{"compound": "ZnHfO3 (11-20) surface", "space_group": "R3c, rhombohedral", "system": "film 7.9 angstroms in thickness", "method": "GGA-PBEsol", "surface energy [J/m²]": 1.37}
{"compound": "Sn4Hf3GeN8", "space_group": "Pm", "method": "DFT-LDA", "density [g/cm³]": 8.014, "mean distance to the nearest neighbour [Å]": 2.015, "lattice constant a [Å]": 5.340, "lattice constant b [Å]": 5.838, "lattice constant c [Å]": 7.943, "β of the conventional cell [°]": 90.53}
{"compound": "CoNiSi4", "space_group": "P4/mmm, tetragonal", "system": "neutral Si interstitial, 24-atom supercell at -1% (001) epitaxial strain", "method": "GGA-PBEsol", "largest shift of a host atom [Å]": 0.111}
{"compound": "orthorhombic barium metatitanate", "system": "F replacing O (next to 2 Ti), site fraction 1/18", "method": "PBE+U", "calculated widest gap near the Fermi level [eV]": 2.237, "calculated gap between filled and empty levels [eV]": 0.000, "lab value": "undoped BaTiO3 (P4mm): band gap 3.2 eV"}
{"compound": "Sc2InN3", "space_group": "C2/m, monoclinic", "system": "C replacing N (site 4 of 4), 8.33% C substitution", "method": "GGA-PBE", "remark": "doubtful: the moment doesn't fit the electron count, so bands are partly filled on this k-mesh", "calculated widest gap near the Fermi level [eV]": 0.588, "calculated gap between filled and empty levels [eV]": 0.000}
{"compound": "ordered Hg0.5Zn0.5Te", "space_group": "R3m, rhombohedral", "method": "PET-MAD-S 1.6 (machine-learned potential)", "volume [Å³ per atom]": 31.9}
{"compound": "FeN (iron mononitride)", "space_group": "I-4m2, tetragonal", "system": "with +2.4% equibiaxial strain applied parallel to (001)", "method": "GGA-PBEsol", "density of states within about 0.4 eV of the Fermi level [states/eV per atom]": 0.679}
{"compound": "NiZnInSb (11-20) surface", "space_group": "P3m1, trigonal", "system": "film 8.5 angstroms in thickness", "method": "PET-OMat-S (machine-learned potential)", "surface energy [J/m²]": 0.71}